r²SCAN predicts that V2F7 (space group Imma, No. 74) has an average volume per atom of 14.2 Å^3/atom.

r²SCAN predicts that SmCoSi (space group P4/nmm) has an average volume per atom of 18.4 Å^3/atom.

r²SCAN gives IrNi2 (space group Cmcm, No. 63) an average volume per atom of 11.9 Å^3/atom.

r2SCANh gives SnHg2SiP4 (space group I-4, No. 82) an average volume per atom of 23.1 Å^3/atom.

r2SCANh predicts that kyawthuite (bismuth antimonate) has an average volume per atom of 13.0 Å^3/atom. Experimentally, BiSbO4 (C2/c) has a volume of 12.86 Å³/atom (293 K, diffraction).

r2SCAN+rVV10 predicts that In2Te2S (space group Imm2, No. 44) has an average volume per atom of 32.7 Å^3/atom.

PBEsol predicts that Be13Ba (space group Fm-3c, No. 226) has an average volume per atom of 10.4 Å^3/atom.

r²SCAN gives Zr2Hf2C3O (space group R-3m, No. 166) an average volume per atom of 12.6 Å^3/atom.

rev-vdW-DF2 gives Y3C (space group R-3m, No. 166) an average volume per atom of 25.0 Å^3/atom.

r2SCAN+rVV10 predicts that In2Sc4O9 (space group P-3c1, No. 165) has an average volume per atom of 12.0 Å^3/atom.

r2SCAN+rVV10 predicts that AgCuZnSiTe4 (space group I-4) has an average volume per atom of 27.7 Å^3/atom.

HSE06 predicts that In2Zn5Te8 (space group C2, No. 5) has an average volume per atom of 31.6 Å^3/atom.

r²SCAN gives In3CuP2Te2 (space group P-4m2, No. 115) an average volume per atom of 27.9 Å^3/atom.

r2SCAN+rVV10 predicts that Mg2CoH5 (space group P4/nmm) has an average volume per atom of 7.9 Å^3/atom.

r²SCAN predicts that NbTcAl (space group Amm2) has an average volume per atom of 15.8 Å^3/atom.

r2SCAN+U predicts that CuCaF4 (space group I4/mcm, No. 140) has an average volume per atom of 12.4 Å^3/atom. Experiment gives CuCaF4 (I4/mcm) a volume of 12.43 Å³/atom (diffraction).

r²SCAN gives Y3Ge7 (space group Cmmm) an average volume per atom of 20.7 Å^3/atom.

r²SCAN gives CoHo2C (space group P21/m, No. 11) an average volume per atom of 18.2 Å^3/atom.

r2SCAN+rVV10 predicts that MgZn2Te3 (space group Cmc21) has an average volume per atom of 29.8 Å^3/atom.

r2SCAN+rVV10 predicts that ternary skutterudite Ge3Ir2Se3 has an average volume per atom of 19.8 Å^3/atom.

r²SCAN gives Y3Ni6Zn5 (space group Immm) an average volume per atom of 15.5 Å^3/atom.

r²SCAN gives Al3LuC3 (space group Pbca, No. 61) an average volume per atom of 12.1 Å^3/atom.

r²SCAN predicts that TiYB4 (space group P6/mmm, No. 191) has an average volume per atom of 10.2 Å^3/atom.

r²SCAN gives disodium diselenide (space group P63/mmc, No. 194) an average volume per atom of 25.1 Å^3/atom.